At the AM05 level, GeSiO₄ (space group P222₁) (remark: doubtful: it includes the strain energy of another functional's geometry) shows a formation energy from the elements of -2.19 eV per atom.
At the hybrid DFT (HSE06) level, tetradymite (Bi2Te2S) (space group R-3m) (+1.2% shear strain between [11-20] and [0001]) shows a calculated band gap of 0.74 eV. Experimentally, unstrained Bi2Te2S (R-3m) has a band gap of 0.22 eV (polycrystal, from the Seebeck coefficient against temperature).
According to DFT (PBEsol), YCo₂Zn (space group R3m) has a unit cell dimension a of 3.980 angstrom, a length of lattice vector c of 14.29 angstrom, a mass density of 6.915 g cm⁻³ and a mean NN distance of 2.478 angstrom.
According to DFT (PBEsol), AgPdSn₂ (space group P4/mmm) has a single-crystal elastic constant C44 of -9.95 GPa.
According to PET-OMAD-S+D3(BJ) (machine-learned potential), IBr₃ (space group P1̄) (under 1 GPa) has a lowest q = 0 optical phonon frequency ν_opt (minus sign if imaginary) of 43.66 cm^-1.
At the PET-OMat-S (machine-learned potential) level, Ti₂Mo₂Ru (space group I4/mmm) shows a volume of 15.3 Å³/atom.
At the rVV10 level, Sc₂SSe₂ (space group R3̄m) shows a lowest q = 0 optical phonon frequency ν_opt (minus sign if imaginary) of 63.39 cm^-1.
According to DFT (PBEsol), Al8PAs3Sb4 (space group R3m) has a lowest q = 0 optical phonon frequency ν_opt (minus sign if imaginary) of 29.16 cm^-1, an orientation-averaged phonon thermal conductivity at 300 K of 18.12 W/(m·K), a lattice contribution to the thermal conductivity normal to the c axis at 300 K of 21.59 W/(m·K), a κL,c(300 K) of 11.18 W/(m·K) and an average lattice thermal conductivity of the isotopically pure crystal at 300 K of 18.27 W/(m·K).